DFT results

cubic perovskite lead titanate
functional: LDA
min. optical phonon freq. at Γ (imag. as negative): -139.4 cm^-1
direction-averaged optical dielectric constant: 8.579
experiment: PbTiO3 (P4mm): electronic permittivity 6.25

L12 MnZn3 in Pm-3m, spins alternating (001) planes
functional: RPBE
remark: doubtful: it includes the strain energy of another functional's geometry
energy difference ΔE with respect to the ferromagnetically initialised state: -51.43 meV per Mn atom

tetragonal Hf2SrBaO6 in P4/mmm, under biaxial strain of -0.8% in the (110) plane
functional: PET-OMat-S+D3(BJ) (machine-learned potential)
cell volume per atom: 14.1 Å³/atom

rhombohedral NbCu3Se3S in R3m
functional: revPBE
cell volume per atom: 23.9 Å³/atom

cubic Fe2Hf in Fd-3m
functional: PBEsol
crystal density: 11.70 g/cm3
mean nearest-neighbour distance: 2.582 angstrom
lattice constant a: 6.906 angstrom
average distance from the Hf site to its 16 nearest neighbors: 2.895 angstrom
experiment: a = 7.02 Å

KLaTi2O6 in P4/mmm, -1.2% biaxial strain in the (001) plane
functional: PBEsol
remark: without LO-TO splitting
maximum zone-center phonon frequency (no LO-TO splitting): 722 cm^-1

hexagonal Al2B2Sb3P in P-6m2
functional: PET-MAD-S 1.6 (machine-learned potential)
remark: doubtful: it includes the strain energy of another functional's geometry
ΔE_f: 0.70 eV atom⁻¹

tetragonal hafnium germanate in I41/a
functional: HSE06@PBE
calculated band gap E_g: 6.24 eV

NbSSe, sheet
functional: r2SCAN+rVV10
calculated band gap E_g: 0.00 eV

Pb3ZrTi2O9 in Pmm2, +2% biaxial strain in the (001) plane
functional: GLLB-SC
calculated band gap E_g: 3.66 eV

zincblende indium arsenide, under +2.25% shear between [001] and [110]
functional: PBE+D3(BJ)
min. optical phonon freq. at Γ (imag. as negative): 210.0 cm^-1

PbBi in P-6m2
functional: PBEsol
bulk modulus: 53 GPa

monoclinic Ge4SSe3 in Pm
functional: rev-vdW-DF2
direction-averaged hole mass m_h (harmonic mean): 0.539 m₀

hcp sodium
functional: r2SCAN
electronic density of states near the Fermi level (within about 0.2 eV): 0.452 states/eV per atom
average Fermi velocity: 10.57 10⁵ m/s

trigonal Mn2CaTe3 in P-3m1
functional: PBEsol
remark: not the ground state
lattice constant a: 4.137 angstrom
c-axis length: 10.29 angstrom
crystal density: 5.800 g/cm3
mean nearest-neighbour distance: 2.893 angstrom

orthorhombic iron tetraboride, 5 GPa
functional: PBE
cell volume per atom: 7.1 Å³/atom
experiment: FeB4 (Pnnm) at ambient pressure: volume 7.28 Å³/atom (diffraction)